compound; symmetry; functional; result; experiment
Rh2VIn; Fm-3m, cubic; DFT (PBE); net magnetization 0.45 μ_B/atom; -
CsAu3Se2; P-3m1, trigonal; HSEsol; V/N 30.7 Å³ per atom; volume 29.64 Å³/atom (diffraction)
HgTa2S4; R-3m; r²SCAN+rVV10; net magnetization 0.00 μ_B/atom; -
BaCu2O4; I41/a; DFT (PBE); "ρ 5.67 g/cm3; formation energy with respect to competing phases -19 meV per atom; cohesive energy 4.28 eV atom⁻¹"; -